* Mg₂ZnCd₅O₈ (Pm, #6): WC cell volume per atom 14.6 Å3/atom
* Ge₂Bi₂Se₅ (Cm, #8): PET-OMat-S (machine-learned potential) cell volume per atom 28.6 Å3/atom
* K2Au3 (Immm): PET-OMAD-S (machine-learned potential) cell volume per atom 26.3 Å3/atom [measured: volume 27.04 Å³/atom (diffraction)]
* Mo₄Se₇S (R3m, #160): PBE+D3(BJ) cell volume per atom 19.3 Å3/atom
* YAl₃F₁₂ (Im-3m, #229): PBEsol cell volume per atom 13.9 Å3/atom
* InSn (P4/mmm): r2SCAN cell volume per atom 26.9 Å3/atom
* ThAu₂ (P6/mmm, #191): PBEsol cell volume per atom 21.9 Å3/atom [measured: volume 22.25 Å³/atom (diffraction)]
* BaSrHfZrO₆ (C2/c, #15): PBE cell volume per atom 14.5 Å3/atom
* GeSiO4 (P21): PBEsol cell volume per atom 14.8 Å3/atom
* NiAl₂ (P-3m1, #164): MACE-MPA-0 (machine-learned potential) cell volume per atom 13.8 Å3/atom
* Al₂Cu (Immm, #71): PBE cell volume per atom 14.8 Å3/atom [measured: Al2Cu (I4/mcm): volume 14.96 Å³/atom (diffraction)]
* CoNiB (Fmmm): r2SCAN cell volume per atom 8.6 Å3/atom
* Mg₄SiGe₃N₈ (P1, #1): LDA cell volume per atom 11.2 Å3/atom
* Ta₃WC₄ (Pm-3m, #221): PBEsol cell volume per atom 10.8 Å3/atom
* HfTiVN3 (P3m1): PBE (remark: doubtful) cell volume per atom 10.1 Å3/atom
* K₂MgZnF₆ (Fm-3m, #225): PBEsol cell volume per atom 12.9 Å3/atom